Experimentally, Li7SbO6 (R3) has a volume of 9.05 Å³/atom (diffraction). According to DFT (PBE), rhombohedral Li7SbO6 in R3 has a V/N of 10 A^3/atom. According to DFT (PBEsol), BaPbSn2O6 in P4/mmm has a V/N of 14 A^3/atom. At the DFT (PBEsol) level, hexagonal La2In in P63/mmc shows a V/N of 31 A^3/atom. At the DFT (PBE) level, monoclinic PtNiGe2 in P21/m (+0.5% biaxial strain in the (001) plane) shows an a-axis length of 5.548 Å, a b-axis lattice constant of 3.661 Å, a cell length c of 6.074 Å, a density of 10.74 g/cm3, a mean distance to the closest neighbouring atom of 2.424 Å and a minimum first-shell distance around Ge of 2.360 Å. According to DFT (PBE), Cu3TeS3Cl in R3m (-2.4% biaxial strain in the (10-10) plane, other dimensions held) has a mean distance to the closest neighbouring atom of 2.303 Å, a minimum first-shell distance around Cl of 2.446 Å and a longest Cl–neighbour distance in the first coordination sphere of 2.455 Å. According to DFT (PBE), ReO3-type WO3 (-0.5% uniaxial strain along [110]) has a min. optical phonon freq. at Γ (imag. as negative) of -281.8 1/cm. At the PBE+D4 level, beta-InSe in P63/mmc shows a min. optical phonon freq. at Γ (imag. as negative) of 10.04 1/cm. At the PET-OMAD-S (machine-learned potential) level, orthorhombic GaScInN3 in Imm2 shows a ΔHf of -0.6 eV atom⁻¹. At the DFT-LDA level, orthorhombic Cd3SeTe2 in Imm2 shows a theoretical energy gap of 0.2 eV. At the PBE0@PBE level, monoclinic GeSi2N4 in P21/m (-3% biaxial strain in the (001) plane, other dimensions held) shows a theoretical energy gap of 6.3 eV. Experiment gives CdTe (F-43m) a band gap of 1.45 eV (298 K). According to r2SCAN meta-GGA, CdTe in P63/mmc has a theoretical energy gap of 0.0 eV. At the r2SCAN meta-GGA level, monoclinic LiCO2 in P21/c (remark: doubtful) shows an electron band mass of 2.59 m_0.